LiMgTlO3 in Imm2 was studied in HSE, where its calculated smallest direct gap equals 2.713 eV.

Within LDA, Ga6NP5 in Pmm2, No. 25 (remark: doubtful: the gap is so narrow that the bands may be crossed or inverted) is found to have a calculated smallest direct gap of 0.159 eV.

Ga2AlP2Sb in Imm2, No. 44 was studied in BEEF-vdW, where its calculated smallest direct gap equals 0.648 eV.

ZnTe in F-43m, No. 216 (+3% [001]/[110] shear strain) was studied in DD-r2SCANH, where its calculated smallest direct gap equals 2.386 eV. In the lab, unstrained ZnTe (zinc blende, F-43m) shows a band gap of 2.25 eV.

Li6NBr3 in P-3m1, No. 164 was studied in r²SCAN, where its calculated smallest direct gap equals 2.677 eV.

Ag2YGaSe4 in I-4, No. 82 was studied in PBE0, where its calculated smallest direct gap equals 2.976 eV, its shear modulus (Hill average) equals 10.91 GPa, its Young's modulus (Hill average) equals 30.46 GPa, its elastic constant C11 equals 55.82 GPa, its elastic constant C12 equals 42.09 GPa and its elastic constant C13 equals 44.94 GPa.

Within r2SCAN0, cubic antiperovskite Ca3SnO ([111] axis strained by -4.5%, remaining dimensions unchanged) is found to have a calculated smallest direct gap of 1.146 eV, an energy relative to the unstrained cell of 22.93 meV/atom and a uniaxial stress, positive in tension of -7.281 GPa.

ordered Sn0.25Si0.75 in P3m1, No. 156 ([0001] axis strained by -3%, remaining dimensions unchanged) was studied in HSE, where its calculated smallest direct gap equals 0.532 eV.

Within HSE, Ga7NAs6 in I-4m2, No. 119 is found to have a calculated smallest direct gap of 0.893 eV and a hole mass (harmonic mean over directions) of 0.140 m_e.

Within DD-r2SCANH, BaCdS2O8 in R-3, No. 148 is found to have a calculated smallest direct gap of 8.928 eV.

Within sX-LDA, tetradymite-type Sb2SeTe2 (+2.25% [1-100]/[0001] shear strain) (remark: doubtful: the gap is so narrow that the bands may be crossed or inverted) is found to have a calculated smallest direct gap of 0.035 eV. In the lab, unstrained Sb2SeTe2 (R-3m) shows a band gap of 0.34 eV (296 K, optical transmission).

Within HSEsol, beta-HgS (-0.5% [001] uniaxial strain) is found to have a calculated smallest direct gap of 0.326 eV, an energy relative to the unstrained cell of 0.117 meV/atom and a uniaxial stress, positive in tension of -0.256 GPa. Measurements on HgS (F-43m) find an optical gap of 0.54 eV (film, absorption edge from transmission and reflection).